{"compound": "Li2CdSiS2Se2", "space_group": "Cc", "system": "-1.5% biaxial strain in the (001) plane", "method": "HSE06", "calculated Eg^dir [eV]": 3.125}
{"compound": "SrNb2O6", "space_group": "P-31m", "system": "at 7.5 GPa", "method": "HSE06@PBE", "calculated Eg^dir [eV]": 5.752, "observed": "SrNb2O6 (P21/c) at ambient pressure: band gap = 4.18 eV (powder, UV-vis diffuse reflectance absorption edge)"}
{"compound": "In3AlGaPAs4", "space_group": "C2", "system": "-4.5% biaxial strain in the (100) plane, other dimensions held", "method": "r2SCAN", "calculated Eg^dir [eV]": 1.249}
{"compound": "KAgC2N2", "space_group": "R-3m", "system": "-2% uniaxial strain along [1-100]", "method": "HSE06", "calculated Eg^dir [eV]": 4.722}
{"compound": "CdAl2O4", "space_group": "P21/m", "system": "-2% biaxial strain in the (001) plane", "method": "HSE06", "calculated Eg^dir [eV]": 4.080}
{"compound": "monoclinic Ga2S3", "system": "+1.12% shear strain between [001] and [010]", "method": "HSE06", "calculated Eg^dir [eV]": 3.000, "harmonic mean of the directional hole effective masses [mₑ]": 0.877, "strain energy [meV/atom]": 0.434, "shear stress σs [GPa]": 0.314, "observed": "unstrained Ga2S3 (α, monoclinic, Cc): optical gap = 3.44 eV"}
{"compound": "Ga4PAsSb2", "space_group": "Amm2", "method": "sX-LDA", "calculated Eg^dir [eV]": 0.342, "median optical excitation energy [eV]": 3.774}
{"compound": "HfSn2S6", "space_group": "P-31m", "method": "HSEsol", "calculated Eg^dir [eV]": 1.645}